First-principles data

| formula | symmetry | system | method | remark | result | measured |
|---|---|---|---|---|---|---|
| Co2CS | Pmn21 | - | PBE | - | density of states within about 0.2 eV of the Fermi energy 0.772 states/eV per atom | - |
| Li$_{2}$CoMn$_{3}$O$_{8}$ | R$\bar{3}$m | - | PBE | - | average volume per atom 9.6 A^3/atom | - |
| Al$_{6}$As$_{5}$Sb | P3m1 | -0.5% isotropic strain within the (0001) plane | PBE | - | strain component in the direction normal to (0001) 0.244 % | - |
| Ag$_{3}$Bi$_{2}$AsS$_{6}$ | P$\bar{3}$m1 | - | PET-OMat-S (machine-learned potential) | - | formation enthalpy -0.14 eV per atom | - |
| Ru$_{5}$Rh | P$\bar{3}$m1 | - | PBEsol | - | density of states within about 0.4 eV of the Fermi energy 0.880 states/eV per atom | - |
| YHfCu$_{2}$Si$_{4}$ | P4mm | - | LDA | - | density of states within about 0.2 eV of the Fermi energy 0.431 states/eV per atom | - |
| GeS (germanium(II) sulfide) | P6$_{3}$mc | - | rev-vdW-DF2 | - | average volume per atom 25.2 A^3/atom | GeS (Pnma): volume 20.48 Å³/atom (diffraction) |
| AgTlCrO3 | Pnma | - | PBE+U | - | magnetization M 0.45 μB per atom | - |
| Ti3Ni3SiGe2 | P-62m | - | PBEsol | - | average volume per atom 13.4 A^3/atom | - |
| RuCoInAl | P4mm | - | TPSS | doubtful: it includes the strain energy of another functional's geometry | formation enthalpy -0.23 eV per atom | - |
| Mo$_{2}$Co$_{3}$Pd$_{3}$ | Pmmm | - | PBEsol | - | formation enthalpy 0.11 eV per atom | - |
| ordered Ga$_{0.2}$Al$_{0.8}$As | R3m | - | TPSS | doubtful: it includes the strain energy of another functional's geometry | formation enthalpy -0.46 eV per atom | - |
| ordered Hf$_{0.5}$Ti$_{0.5}$O$_{2}$ | P$\bar{4}$m2 | at p = 12 GPa | r2SCAN | - | a 3.431 Å; c 5.013 Å; density 8.172 g/cm^3; average nearest-neighbor distance ⟨d$_{NN}$⟩ 1.968 Å; minimum distance from Hf to its nearest neighbors 1.991 Å; longest Hf bond length in the first coordination shell 1.991 Å | Hf0.5Ti0.5O2 (Pbcn) at ambient pressure: density 7.21 g/cm³ |
| RuPdNi$_{2}$Ge$_{4}$ | Pm | +2.25% isotropic strain within the (100) plane | PBE | - | calculated E$_{g}$ 0.00 eV | - |
| Al2PAs | P3m1 | - | GFN1-xTB (tight binding) | - | average volume per atom 21.5 A^3/atom | - |
| CuAl | P$\bar{6}$m2 | -1.5% [0001] uniaxial strain | EAM (force field) | - | elastic strain energy 1.733 meV atom⁻¹; longitudinal stress in uniaxial tension (+) or compression (−) -2.797 GPa | - |
| shandite Ni$_{3}$Pb$_{2}$S$_{2}$ | - | (0001) plane strained biaxially by +2%, remaining dimensions unchanged | PBEsol | - | calculated E$_{g}$ 0.00 eV | - |
| RbOH | Cmcm | - | revPBE | without LO-TO splitting | highest phonon wavenumber at q = 0 (without LO–TO splitting) 3606 cm-1 | - |
| Cs$_{2}$LiLaCl$_{6}$ (cesium lithium lanthanum chloride) | P4/mmm | -2% isotropic strain within the (001) plane | PBE | - | calculated min. direct gap 3.500 eV | - |
| Pb2SeTe | R-3m | +1% biaxial strain in the (0001) plane, other dimensions held | PBEsol0 | - | calculated min. direct gap 1.577 eV | unstrained PbSe0.5Te0.5 (alloy, Fm-3m): band gap 0.3 eV (300 K, optical gap) |
| Hf$_{3}$Mo$_{3}$CN$_{5}$ | P2/m | - | PET-MAD-S 1.6 (machine-learned potential) | - | lowest zone-centre optic mode frequency (negative when imaginary) -228.1 cm-1 | - |
| ordered Ta$_{0.5}$Nb$_{0.5}$P | P$\bar{6}$m2 | - | PBE | - | density of states within about 0.2 eV of the Fermi energy 0.186 states/eV per atom | - |
| W$_{2}$V$_{2}$Se$_{3}$Te$_{5}$ | P3m1 | magnetic moments reversed on every other (0001) plane | LAK | - | density of states within about 0.4 eV of the Fermi energy 0.276 states/eV per atom; maximum local spin moment 1.217 Bohr magnetons | - |
| YAlSi$_{2}$O$_{7}$ | C2/m | - | WC | doubtful | orientationally averaged effective hole mass (harmonic average) 2.381 m₀ | - |
| ZrNbN$_{2}$ | P4/mmm | -3.6% isotropic strain within the (110) plane | r2SCAN | - | density of states within about 0.2 eV of the Fermi energy 0.392 states/eV per atom; mean magnitude of the group velocity on the Fermi surface 8.859 10⁵ m/s; elastic strain energy 70.40 meV atom⁻¹; mean in-plane stress (negative in compression) -30.75 GPa | - |
| ordered Cd$_{0.5}$Hg$_{0.5}$Te | Pmc2$_{1}$ | - | r2SCAN | - | longest Cd bond length in the first coordination shell 2.846 Å | - |
| fluorite-type MgF2 | Fm-3m | - | HSE06 | - | calculated E$_{g}$ 8.70 eV | MgF2 (P42/mnm): band gap 12.4 eV (reflectance) |
| SrTiO$_{3}$ (strontium titanium trioxide) | Amm2 | -2% isotropic strain within the (010) plane | r2SCAN | doubtful | calculated E$_{g}$ 2.21 eV | unstrained SrTiO3 (Pm-3m): band gap 3.2 eV (298 K) |
| SnGe3SSe3 | Pmm2 | - | PW91 | - | calculated E$_{g}$ 0.00 eV | - |
| SiGa | P6$_{3}$mc | at p = 2 GPa | LDA | - | density of states within about 0.2 eV of the Fermi energy 0.354 states/eV per atom; mean magnitude of the group velocity on the Fermi surface 9.786 10⁵ m/s | - |
| wurtzite zinc monosulfide | P6$_{3}$mc | (0001) plane strained biaxially by -1.5%, remaining dimensions unchanged | PBE | - | elastic strain energy 5.299 meV atom⁻¹; mean in-plane stress (negative in compression) -2.659 GPa | - |
| Na$_{3}$Y$_{3}$Se$_{5}$S | Cm | at p = 2 GPa | PBEsol | - | average volume per atom 23.4 A^3/atom | - |